PBEsol gives Rb8Pd3Sb8 (C2/m) a volume of 35.6 Å³ per atom.

r2SCAN predicts that orthorhombic LiCo2BS4 (Pmn2_1, #31) has a largest atomic moment of 2.22 μB, a magnetisation of 0.00 T and a lead of parallel spins over the best other order of -115 meV per magnetic atom.

r2SCAN gives hexagonal ThFe3B2 (P6/mmm, #191) (remark: the magnetic order is undecided) a magnetic moment of 0.00 μB per atom.

HSE06 gives hexagonal pearl ash a formation energy of -1.81 eV per atom. Experimentally, K2CO3 (P21/c) has a formation enthalpy of -1138 kJ/mol (298 K).

PBE predicts that triclinic Hg2CdO2(SO4) (P-1, #2) has a volume of 15.7 Å³ per atom. As measured, it has a volume of 14.59 Å³/atom (diffraction).

r2SCAN+rVV10 predicts that Ra2ZnBi2 (Ibam) has a magnetic moment of 0.00 μB per atom.

HSE06 gives tetragonal rutile vanadium(IV) oxide a magnetic moment of 0.33 μB per atom.

r2SCAN gives CrRuAs (Pnma) a magnetic moment of 0.00 μB per atom.